DFT results

At the PBEsol level, Ta2Br in C2/m shows a volume per atom of 18.6 A^3/atom.

According to r2SCAN, Si4Ge3C in P-43m has a volume per atom of 18.0 A^3/atom.

According to PBE, olivine-type Mg₂SnS₄ has a volume per atom of 22.3 A^3/atom.

At the PBEsol level, InAlSb₂ in P3m1 (P3m1 order with 17% unlike pairs) shows a volume per atom of 31.9 A^3/atom.

According to SevenNet-l3i5 (machine-learned potential), PbSc₂NbO₆ in R32 has a volume per atom of 13.3 A^3/atom.

According to MACE-MPA-0 (machine-learned potential), TaW₂N₃ in Amm2 (+3% biaxial strain in the (100) plane) has a volume per atom of 10.6 A^3/atom.

According to LDA, GeSi₇ in Amm2 (-0.5% biaxial strain in the (100) plane) has a volume per atom of 19.7 A^3/atom.

At the LDA level, L12 Pt3Ga in Pm-3m shows a volume per atom of 14.5 A^3/atom. Experimentally, Pt3Ga (P4/mbm) has a volume of 14.76 Å³/atom (diffraction).